Computed values

| compound | symmetry | case | experiment | functional | atomic volume [A^3/atom] |
|---|---|---|---|---|---|
| CdIr2Sn2 | P-3m1, trigonal | +1% biaxial strain parallel to (0001) | - | OFR2 | 19.4 |
| MgHf3As4 | Pm-3m, cubic | - | - | DFT-PBEsol | 19.5 |
| NbWSnP | Imm2, orthorhombic | - | - | hybrid DFT (HSE06) | 17.5 |
| In2Sc3P3N2 | C2/m, monoclinic | - | - | DFT (r2SCAN) | 17.2 |
| silver tetrathiophosphate | Pmn2_1, orthorhombic | -1% biaxial strain parallel to (100) | unstrained Ag3PS4 (Pmn21): volume 21.32 Å³/atom (diffraction) | DFT (r2SCAN) | 21.3 |
| BaCuSn | P-6m2 | - | - | WC | 28.7 |
| rocksalt strontia | - | +0.5% strain applied along the [110] axis | unstrained SrO (Fm-3m): volume 17.19 Å³/atom (298 K, diffraction) | rigid-ion Morse (force field) | 17.1 |
| B2AsN | P-4m2, tetragonal | P = 2 GPa | - | DFT (LDA) | 9.2 |
| BaCu4As2 | Cmmm, orthorhombic | +1.2% biaxial strain parallel to (100) | unstrained BaCu4As2 (R-3m): volume 18.09 Å³/atom (diffraction) | DFT (r2SCAN) | 18.8 |
| tetradymite-type Sb2SeTe2 | - | - | volume 30.32 Å³/atom (302 K, diffraction) | PBEsol+D3(BJ)-ATM | 28.3 |
| La5In | P4/mmm, tetragonal | - | - | DFT-PBEsol | 32.5 |
| Pb2SnBr6 | R-3m, rhombohedral | - | - | rVV10 | 35.1 |